{"compound": "YLa3O6", "space_group": "P-6m2, No. 187", "system": "Y_La^0 center (site 2 of 3), 30-atom cell, from the pure elements", "method": "BEEF-vdW", "remark": "doubtful: it includes the strain energy of another functional's geometry", "energy of formation [eV]": -0.2}
{"compound": "Ga5AgMg4", "space_group": "P4/mmm, No. 123", "method": "HSE", "remark": "doubtful: it includes the strain energy of another functional's geometry", "formation energy per atom [eV atom⁻¹]": -0.1}
{"compound": "WBaN3", "space_group": "P1, No. 1", "system": "V_N^0 center (site 4 of 6), 30-atom cell", "method": "r2SCAN+rVV10", "calculated largest E_g near the Fermi energy [eV]": 0.981, "calculated energy gap between occupied and unoccupied states [eV]": 0.000}
{"compound": "CdZn4Sc6Si", "space_group": "Cmmm, No. 65", "method": "HSE", "calculated band gap [eV]": 0.0}
{"compound": "AuAgS2", "space_group": "P21/c, No. 14", "method": "vdW-DF3-opt1", "calculated largest E_g near the Fermi energy [eV]": 0.205, "calculated energy gap between occupied and unoccupied states [eV]": 0.205}
{"compound": "C15 Co2Ta", "space_group": "Fd-3m, No. 227", "system": "Cr_Ta center, 1 in 8", "method": "HSE", "density of states N(E) averaged over approximately E_F ± 0.4 eV [states/eV per atom]": 0.485, "spin polarisation near the Fermi level [%]": 5.20, "total spin magnetic moment of the cell [μB]": 38.77, "maximum local spin moment [μB]": 3.636}
{"compound": "CaSr2O3", "space_group": "P-3m1, No. 164", "method": "r2SCAN+D4", "calculated largest E_g near the Fermi energy [eV]": 3.843, "calculated energy gap between occupied and unoccupied states [eV]": 3.843}
{"compound": "Cu2Au4Ba3(010) slab", "space_group": "C2/m, No. 12", "system": "9.2 Å film", "method": "r²SCAN", "E_surf [J m⁻²]": 0.7}
{"compound": "B2 VRu", "space_group": "Pm-3m", "system": "Hf substituting for Ru, 25% Hf", "method": "vdW-DF3-opt2", "density of states N(E) averaged over approximately E_F ± 0.4 eV [states/eV per atom]": 0.855}
{"compound": "TlHg", "system": "(110) thin film, about 11 Å thick, with Mg for the outermost Hg", "method": "PBEsol+D3(BJ)", "remark": "doubtful", "density of states N(E) averaged over approximately E_F ± 0.2 eV [states/eV per atom]": 0.472}
{"compound": "SnCdAg2Se4", "space_group": "Pm, No. 6", "system": "Zn_Cd center, 1 in 4", "method": "HISS", "calculated largest E_g near the Fermi energy [eV]": 0.300, "calculated energy gap between occupied and unoccupied states [eV]": 0.300}
{"compound": "UPS", "space_group": "P4/nmm, No. 129", "system": "N_S center, 1 in 8", "method": "MS-B86bl", "density of states N(E) averaged over approximately E_F ± 0.4 eV [states/eV per atom]": 1.425, "spin polarisation near the Fermi level [%]": 69.14, "total spin magnetic moment of the cell [μB]": 16.13, "maximum local spin moment [μB]": 2.012}
{"compound": "Sc4SiTe3(100) slab", "space_group": "I4/mmm, No. 139", "system": "8.5 Å film", "method": "GAM", "density of states N(E) averaged over approximately E_F ± 0.2 eV [states/eV per atom]": 0.502}
{"compound": "Mn2Fe2Co", "space_group": "I4/mmm", "system": "Mg substituting for Mn, 1 in 10", "method": "GGA-PBEsol", "energy of substitution [eV]": 1.2}
{"compound": "NbNa3Se4(001) slab", "space_group": "I-43m, No. 217", "system": "18.4 Å film", "method": "r²SCAN", "ionization potential (IP) [eV]": 6.0}
{"compound": "TaW", "space_group": "P4/nmm", "method": "GGA-PBEsol", "mean atomic volume [Å^3/atom]": 17}
{"compound": "Ga3InN4(100) slab", "space_group": "I-42m, No. 121", "system": "11.6 Å film", "method": "HSE", "EA [eV]": 3.3}
{"compound": "CrNa2F4(010) slab", "space_group": "P21/c, No. 14", "system": "9.4 Å film", "method": "SCAN+rVV10", "EA [eV]": 1.3}
{"compound": "SnCu2In2(001) slab", "space_group": "C2/c, No. 15", "system": "5.7 Å film", "method": "HSEsol", "density of states N(E) averaged over approximately E_F ± 0.2 eV [states/eV per atom]": 0.345}
{"compound": "Sc2SbBi(010) slab", "space_group": "Pbcm, No. 57", "system": "3.6 Å film", "method": "sX-LDA", "calculated minimum vertical band gap [eV]": 0.689}
{"compound": "NbCrCa2O6", "space_group": "P21/c, No. 14", "method": "PBEsol+DMFT", "remark": "not the ground state", "largest local d moment surviving at long times in the paramagnet [μB]": 2.897, "maximum equal-time d-shell moment [μB]": 3.047}
{"compound": "LaCo2Ga5", "space_group": "Immm", "system": "(010) surface, 17.1 Å film", "method": "HSE", "density of states N(E) averaged over approximately E_F ± 0.2 eV [states/eV per atom]": 0.361}
{"compound": "Nb6Ti2Zr(001) slab", "space_group": "C2/m, No. 12", "system": "14.0 Å film", "method": "r²SCAN", "WF [eV]": 4.5}
{"compound": "1T-HfSe2", "space_group": "P-3m1, No. 164", "system": "Pt_Hf center, 1 in 9", "experimental value": "undoped HfSe2 (CdI2-type layered hexagonal, P-3m1): band gap = 1.22 eV (single crystal, 300 K, optical absorption)", "method": "HSE", "calculated largest E_g near the Fermi energy [eV]": 1.215, "calculated energy gap between occupied and unoccupied states [eV]": 1.215}
{"compound": "In5CoDy", "space_group": "P4/mmm, No. 123", "system": "Sn_In center (12-fold site), 1 in 20", "method": "SOGGA", "remark": "doubtful", "total spin magnetic moment of the cell [μB]": 17.82}
{"compound": "BiCuYb", "space_group": "P63mc, No. 186", "method": "rev-vdW-DF2", "remark": "4f levels left out", "calculated band gap [eV]": 0.0}
{"compound": "modified-fluorite RuO2", "method": "OFR2", "density of states N(E) averaged over approximately E_F ± 0.4 eV [states/eV per atom]": 0.533}
{"compound": "NiGeO3", "space_group": "R-3", "system": "(11-20) surface, 7.4 Å film", "method": "r²SCAN", "EA [eV]": 5.2}
{"compound": "ZnHgTe2", "space_group": "P1, No. 1", "system": "V_Te^0 center (site 1 of 6), 24-atom cell, from the pure elements", "method": "r2SCAN+D3(BJ)-ATM", "energy of formation [eV]": 1.8}
{"compound": "Na3Sr2CaSb2Bi", "space_group": "Amm2, No. 38", "method": "r²SCAN", "remark": "doubtful: it includes the strain energy of another functional's geometry", "formation energy per atom [eV atom⁻¹]": -1.0}
{"compound": "Ta7Cr6", "space_group": "R-3m", "system": "(10-11) surface, 8.4 Å film", "method": "HSEsol", "calculated band gap [eV]": 0.0}
{"compound": "Ru6V5Mg(001) slab", "space_group": "Immm, No. 71", "system": "12.6 Å film", "method": "r²SCAN", "E_surf [J m⁻²]": 2.8}